First-principles data

Within PBEsol, CuRu9Fe2 (space group P4/mmm, tetragonal) (-0.75% (001) biaxial strain) is found to have a net magnetization of 0.06 μB per atom.

Within HISS, Cu3Ni4Co (space group Cmmm, orthorhombic) is found to have a net magnetization of 0.73 μB per atom.

Within LAK, Pb4VTaNb2Sb4 (space group I4mm, tetragonal) is found to have a net magnetization of 0.18 μB per atom.

Within r2SCAN, IrAgCo4 (space group P4/mmm, tetragonal) is found to have a net magnetization of 1.37 μB per atom.

Within PBEsol, D022 VPt3 (space group I4/mmm) (-0.75% biaxial strain in the (100) plane) is found to have a net magnetization of 0.10 μB per atom. In the lab, unstrained VPt3 (I4/mmm) shows a saturation moment per atom of 0.025 μB (4.2 K, high-field magnetization to 150 kOe).

C14H8Fe2N6O4S4 (space group P-1, triclinic) was studied in r²SCAN+SOC, where its net magnetization equals 0.05 μB per atom.

Within LDA, KOsOCl4 (space group C2/m) is found to have a net magnetization of 0.00 μB per atom.

Fe3Al (space group I4/mmm) (-3% biaxial strain in the (001) plane, other dimensions held) was studied in r2SCAN, where its net magnetization equals 1.62 μB per atom. As measured, unstrained Fe3Al (Fm-3m) has a saturation moment per atom of 1.3 μB.

Within LDA+U, TlMnF3 (space group Pm-3m) (+2% uniaxial strain along [001]) is found to have a net magnetization of 0.00 μB per atom.

CrTa2CN2 (space group I4/mmm) was studied in r2SCAN, where its net magnetization equals 0.41 μB per atom.

FeCo3 (space group P-6m2) was studied in HSE06, where its net magnetization equals 2.20 μB per atom.

Ni6IrFe (space group P4/mmm, tetragonal) was studied in LDA, where its net magnetization equals 0.78 μB per atom.

Mg3Mn3Se2Te4 (space group Cm, monoclinic) was studied in r2SCAN, where its net magnetization equals 1.25 μB per atom.

AlCuCoRu (space group P4mm, tetragonal) (applied [001]–[110] shear of +2.25%) was studied in HSE12s (remark: doubtful: the run may have ended in a false, metastable or unconverged electronic or spin state), where its net magnetization equals 0.68 μB per atom.

Within r2SCAN, Ni2PdPtFe6 (space group P4mm, tetragonal) is found to have a net magnetization of 2.01 μB per atom.

CoPd (space group P4/mmm) was studied in PBEsol, where its net magnetization equals 1.10 μB per atom. Experiment gives CoPd (Fm-3m) a saturation moment per atom of 1.16 μB (extrapolated to 0 K and infinite field, magnetic induction).